- δ-WN in P-6m2: GGA-PBE density of states within about 0.2 eV of the Fermi energy 0.517 states/eV per atom, average Fermi velocity 6.998 10⁵ m/s
- Ga$_2$AlAs$_3$ in #44, (001) plane strained biaxially by +4.5%: GGA-PBEsol (remark: doubtful: the gap is so narrow that the bands may be inverted) directionally averaged hole effective mass (harmonic mean) 0.054 m₀
- Ru$_2$PtNiSi$_4$ in #6: SCAN density of states within about 0.2 eV of the Fermi energy 0.226 states/eV per atom
- wurtzite gallium monoarsenide: GFN1-xTB (tight binding) isotropic shear modulus μ (Hill approximation) 29.52 GPa, modulus of elasticity (Hill average) 75.09 GPa, C11 97.97 GPa, C12 37.30 GPa, C13 26.56 GPa, C33 117.0 GPa [measured: GaAs (F-43m): shear modulus 46.6 GPa, Young's modulus 116 GPa]
- Rb$_3$K$_3$Au$_2$O$_2$ in #115: PBE0@PBE computed minimum vertical band gap 2.255 eV
- Pt$_3$PdSi$_2$ in #38, (010) plane strained biaxially by -2%: GGA-PBEsol distance from Pd to its farthest first-shell neighbor 2.857 Å, strain perpendicular to the (010) plane 2.882 %
- GeBi2Te4, sheet: LDA computed minimum vertical band gap 0.567 eV
- Ga$_2$TiO$_5$ in #15: GFN1-xTB (tight binding) volume per atom 10.0 Å3/atom
- Ti2ZnSn in Pmmm, at 1.5 GPa: GGA-PBEsol volume per atom 16.5 Å3/atom
- KBeMnF6 in P21/m: r²SCAN computed E$_{CBM}$ − E$_{VBM}$ over the mesh k-points only (may exceed the true E$_g$, taken as 0 if below 0.1 eV) 2.01 eV
- Tl$_3$Pb in #194: PET-OMAD-S (machine-learned potential) formation enthalpy 0.00 eV per atom
- LuTaN$_2$F$_2$ in #115: rev-vdW-DF2 electron effective mass m* 0.81 m₀
- zirconium(IV) telluride in #164, (0001) plane strained biaxially by -0.5%: PBE+D3(BJ) cell length a 3.846 Å, cell length c 6.534 Å, ρ 6.871 g/cc, mean nearest-neighbour distance 2.878 Å, minimum distance from Te to its nearest neighbors 2.878 Å, distance from Te to its farthest first-shell neighbor 2.878 Å [measured: unstrained ZrTe2 (P-3m1): density 6.38 g/cm³; unstrained ZrTe2 (octahedral coordination, P-3m1): a = 3.95, c = 6.63 Å]
- La$_3$Zr$_3$In$_2$C$_2$ in #115: GGA-PBEsol formation enthalpy -0.33 eV per atom
- titanium disulphide in #164, (0001) plane strained biaxially by +1.5%: LDA volume per atom 17.7 Å3/atom [measured: unstrained TiS2 (P-3m1): volume 19.14 Å³/atom (diffraction)]
- Si$_3$CGe$_2$ in #8: PET-MAD-S 1.6 (machine-learned potential) volume per atom 17.0 Å3/atom
- AgCuSn2 in P3m1: GGA-PBEsol (remark: doubtful) cell length c 15.86 Å
- L12 Fe$_3$Ge, [110] axis strained uniaxially by -1%: GGA-PBEsol volume per atom 11.6 Å3/atom [measured: unstrained Fe3Ge (P63/mmc): volume 12.21 Å³/atom (diffraction)]
- Li$_3$Os$_3$PdO$_8$ in #166: GGA-PBEsol formation enthalpy -0.92 eV per atom
- InAlPSb in #160, (0001) plane strained biaxially by +2%: HSE computed minimum vertical band gap 0.532 eV
- barium dibromide in #225, at the lattice parameters of BaCl$_2$: PET-MAD-S 1.6 (machine-learned potential) longitudinal sound velocity v$_l$ (polycrystalline) 3.650 km/s, aggregate shear-wave velocity V$_S$ 1.513 km/s, elastic-constant Debye temperature T$_D$ 159.0 K
- Pt$_3$IrAl$_4$ in #146: LAK density of states within about 0.2 eV of the Fermi energy 0.428 states/eV per atom
- lithium metagermanate in #36, (010) plane strained biaxially by +0.5%: r²SCAN electron effective mass m* 0.53 m₀
- wurtzite copper monobromide: HSEsol computed E$_{gap}$ 2.04 eV [measured: CuBr (γ, cubic, F-43m): band gap 3.08 eV (direct, at low temperature)]